DFT results

We ran GLLB-SC on trigonal Ga$_2$AlAs$_3$ in P3m1 and found that its theoretical lowest direct band-gap energy E$_{dir}$ is 1.099 eV. We ran PBE0 on antifluorite Mg2Sn in Fm-3m and found that its theoretical lowest direct band-gap energy E$_{dir}$ is 2.680 eV. In experiments on it, the smallest direct gap is 1.2 eV. We ran DFT-PBEsol on a nanosheet of SnZrF$_6$ and found that its theoretical lowest direct band-gap energy E$_{dir}$ is 4.965 eV. When tetragonal Li$_2$TiSiO$_5$ in P4/nmm (biaxially strained by +1.5% in the (001) plane, cell otherwise fixed) is calculated with DFT-r2SCAN, the theoretical lowest direct band-gap energy E$_{dir}$ is 4.013 eV. We ran RPBE on InGaAl4Sb6 in P3m1 (+1.6% biaxial strain in the (0001) plane, other dimensions held) (remark: doubtful: the gap is so narrow that the bands may be crossed or inverted) and found that its theoretical lowest direct band-gap energy E$_{dir}$ is 0.111 eV. When monoclinic HfGeSiO$_6$ in P2 is calculated with HSE06@PBE, the theoretical lowest direct band-gap energy E$_{dir}$ is 6.405 eV. When NbOCl3 in P42/mnm (-1.2% biaxial strain in the (001) plane) is calculated with PBE0, the theoretical lowest direct band-gap energy E$_{dir}$ is 4.487 eV. We ran HSE06@PBE on trigonal Zn$_6$S$_3$SeTe$_2$ in P3m1 ((0001) biaxial strain, ε = +0.8%) and found that its theoretical lowest direct band-gap energy E$_{dir}$ is 1.268 eV. When InGa3S4 in P3m1 is calculated with PBE+D3, the theoretical lowest direct band-gap energy E$_{dir}$ is 1.181 eV. When hexagonal Ge$_3$Si$_3$N$_8$ in P-6 (+1.5% axial strain in the [1-100] direction) is calculated with DFT-HSE06, the theoretical lowest direct band-gap energy E$_{dir}$ is 4.577 eV. We ran DFT-HSE06 on tausonite (SrTiO$_3$) (+3% axial strain in the [001] direction) and found that its theoretical lowest direct band-gap energy E$_{dir}$ is 3.579 eV. When unstrained SrTiO3 (Pm-3m) is measured, the smallest direct gap is 3.85 eV (spectroscopic ellipsometry at room temperature). When monoclinic Zn$_5$S$_4$Se in Cm is calculated with DFT-r2SCAN, the theoretical lowest direct band-gap energy E$_{dir}$ is 2.439 eV. We ran HSE06@PBE on rhombohedral HgZnS$_2$ in R3m (fixed CdZnS$_2$ cell) and found that its theoretical lowest direct band-gap energy E$_{dir}$ is 1.448 eV. When a nanosheet of W$_2$Mo$_2$S$_5$Se$_3$ is calculated with GFN1-xTB (tight binding), the theoretical lowest direct band-gap energy E$_{dir}$ is 1.733 eV. We ran PBE+D3(BJ) on monoclinic Mg$_3$Al$_2$N$_4$ in C2/c (+3% axial strain in the [001] direction) and found that its theoretical lowest direct band-gap energy E$_{dir}$ is 2.755 eV. When tetragonal Ba$_2$TiSnO$_6$ in P4/mmm is calculated with PBE+U, the theoretical lowest direct band-gap energy E$_{dir}$ is 1.765 eV.